With DFT-PBEsol, we obtain for wurtzite AlN (P63mc) (+1% biaxial strain in the (0001) plane) a volume per atom of 10.7 Å3/atom. In experiments on unstrained AlN (P63mc), the volume is 10.43 Å³/atom (diffraction).
With DFT-r2SCAN, we obtain for GaInN2 (No. 160) (+1% uniaxial strain along [0001]) a computed VBM–CBM gap of 0.50 eV. As measured, In0.5Ga0.5N (alloy, wurtzite, P63mc) has a band gap of 1.75 eV (film, 295 K, optical absorption).
With DFT (LDA), we obtain for 3C-SiC (F-43m) (+1% biaxial strain in the (110) plane) a hole effective mass (harmonic mean over directions) of 0.505 mₑ. In experiments on unstrained SiC (3C, F-43m), the hole mass is 0.45 m_e.
With MS2, we obtain for BiLi6Sb (No. 59) (2 + 2 superlattice) (remark: doubtful: it includes the strain energy of another functional's geometry) an E_f of -0.60 eV atom⁻¹.
With DFT-r2SCAN, we obtain for HP3-silicon disulfide (-1.5% biaxial strain in the (001) plane) a total energy per atom referenced to zero strain of 0.887 meV atom⁻¹ and an average in-plane normal stress (+ tensile, − compressive) of -0.381 GPa.
With DFT-PBEsol, we obtain for zinc-blende ZnO (-2% biaxial strain in the (001) plane) a bulk modulus B0 of 153 GPa. Experimentally, unstrained ZnO (wurtzite, P63mc) has a bulk modulus of 142.56 GPa (single crystal, 298 K, adiabatic, Hill average, ultrasonic pulse).
Calculations on Lu (P63/mmc) (+3% biaxial strain in the (0001) plane) with revPBE yield a computed VBM–CBM gap of 0.00 eV. In experiments on unstrained Lu (P63/mmc), the band gap is 0 eV (a metal, no gap).
With PBE+D3, we obtain for zinc-blende boron phosphide a volume per atom of 11.8 Å3/atom. As measured, it has a volume of 11.68 Å³/atom (diffraction).